α-strontium metasilicate (C2/c, #15), (001) in-plane biaxial strain of +2.4% / rigid-ion Morse (force field) / volume per atom 15.7 A^3/atom [lab value: unstrained SrSiO3 (C2/c): volume = 14.87 Å³/atom (293 K, diffraction)]
MnFe₂Ni (R3̄m, #166) / r²SCAN / volume per atom 12.2 A^3/atom